Computed values

| Crystal | Symmetry | Case | Method | Result | lab value |
|---|---|---|---|---|---|
| Fe2Se3 | Cc | transition: Néel | r²SCAN linear response | linear-response Curie–Weiss temperature ΘCW -1761 K | - |
| PtAs2 | Pa-3 | - | PBEsol | average volume per atom 18 Å^3/atom | volume 17.70 Å³/atom (diffraction) |
| Na2CoP2O7 | P4_2/mnm | - | r2SCAN | ΔHf -2.2 eV per atom | - |
| CuMoF8 | P2_1 | - | r²SCAN+U | average volume per atom 15 Å^3/atom | - |
| CaAuP | P6_3/mmc | - | PBE | ΔHf -0.9 eV per atom | - |
| BiP8Cl3 | Cm | - | r²SCAN+rVV10 | ΔHf -0.3 eV per atom | - |
| 1T-NbTe2 | - | spin polarisation off | r²SCAN+rVV10 | ΔHf -0.5 eV per atom | - |
| KReBr4Cl2 | C2/c | - | r2SCAN | net magnetic moment μ 0.2 Bohr magnetons per atom | - |
| CuS | Fm-3m | - | PBE | ΔHf -0.1 eV per atom | CuS (covellite, P63/mmc): formation enthalpy -52.3 kJ/mol (298 K) |
| Tl4CaBr6 | P4/mnc | - | DD-r²SCANH with spin-orbit coupling | calculated band-gap energy 3.5 eV | - |
| ordered ReGa0.5Al0.5Ge | P4/nmm | - | r2SCAN | bulk modulus B 206 GPa | - |
| Cs2ThI3Cl3 | P3 | - | r2SCAN | ΔHf -2.1 eV per atom | - |